According to DFT-PBEsol, monoclinic NaLi5O6 [Cm, #8] has an average high-frequency dielectric constant of 2.844 and a static refractive index n(0) averaged over directions of 1.687.
At the DFT-PBEsol level, rhombohedral Ba2SrB2O6 [R-3m, #166] shows an atomic volume of 14.7 Å³/atom.
At the DFT-HSE06 level, rhombohedral MnNi2Zn4 [R-3m, #166] (remark: doubtful) shows an elastic stiffness constant C11 of 203.5 GPa, an elastic stiffness constant C12 of 83.96 GPa, an elastic stiffness constant C13 of 36.94 GPa, an elastic stiffness constant C33 of 218.2 GPa and an elastic stiffness constant C44 of -5.54 GPa.
At the PET-OMat-S (machine-learned potential) level, orthorhombic PdSnBi2 [Cmmm, #65] shows a frequency of the lowest Γ-point optical mode (negative values denote imaginary frequencies) of 47.68 1/cm.
At the DFT-PBEsol level, orthorhombic Mo3Ag2Cu3 [Amm2, #38] shows an E_form of 0.41 eV per atom.
At the DFT-PBEsol level, orthorhombic Ni5As [Cmmm, #65] shows a polycrystalline longitudinal sound velocity of 5.786 km s⁻¹, an isotropic aggregate VS of 2.798 km s⁻¹ and an elastic-constant Debye temperature TD of 423.5 K.
According to DFT-r2SCAN, MoRu7 [Fmm2] has an atomic volume of 13.7 Å³/atom.
When NaGa4 (I4/mmm) is measured, the volume is 20.17 Å³/atom (diffraction). According to DFT-r2SCAN, tetragonal NaGa4 [I4/mmm, #139] has an atomic volume of 19.6 Å³/atom.